Calculated properties

[r²SCAN] silver orthovanadate (Ag3VO4) (#15): a = 10.083 Å, b-axis lattice constant = 4.986 Å, cell length c = 10.202 Å, interaxial angle β = 115.64 degrees; vs measured: a = 10.188, b = 4.975, c = 10.201 Å (single crystal, 153 K, single-crystal X-ray diffraction, on the paper's own axes)
[r²SCAN] chromium aluminum carbide MAX phase: a = 2.852 Å, cell length c = 12.795 Å; vs measured: a = 2.86, c = 12.82 Å (H phase)
[revPBE+D3] sursassite Mn2Al3Si3O11(OH)3 (remark: D3 may have made this false): a = 8.654 Å, b-axis lattice constant = 5.765 Å, cell length c = 9.673 Å, interaxial angle β = 109.01 degrees
[r²SCAN] bis-boronic acid (H4B2O4) (#14): a = 7.385 Å, cell length c = 7.059 Å, interaxial angle β = 116.22 degrees
[PBE0] orthorhombic barium hydride: a = 6.808 Å, b-axis lattice constant = 4.148 Å, cell length c = 7.836 Å; vs measured: a = 6.792, b = 4.168, c = 7.858 Å (diffraction, on the paper's own axes)
[MS2] tin tetrafluoride (SnF4) (#139): a = 4.118 Å, cell length c = 8.060 Å; vs measured: a = 4.044 Å (powder, Guinier-de Wolff X-ray diffraction)
[rVV10] gamma-copper iodide (#216): a = 6.100 Å; vs measured: a = 6.06 Å (zincblende)
[MS2] Cu2Sb (P4/nmm): a = 3.955 Å, cell length c = 6.050 Å; vs measured: a = 4, c = 6.092 Å (tetragonal)
[LDA] As1 K3 Nb2 Se11 (#9): a = 14.576 Å, b-axis lattice constant = 12.514 Å, cell length c = 9.629 Å, interaxial angle β = 100.11 degrees
[BLYP] orthorhombic strontium bismuth niobate: a = 25.784 Å, b-axis lattice constant = 5.703 Å, cell length c = 5.783 Å; vs measured: a = 25, b = 5.506, c = 5.506 Å (diffraction, on the paper's own axes)
[RPBE] hawleyite (cadmium sulphide): a = 6.008 Å; vs measured: a = 5.833 Å (zincblende)
[LDA] chalcopyrite CdGeAs2 (I-42d): a = 5.876 Å, cell length c = 11.224 Å; vs measured: a = 5.943, c = 11.217 Å (chalcopyrite, 298 K)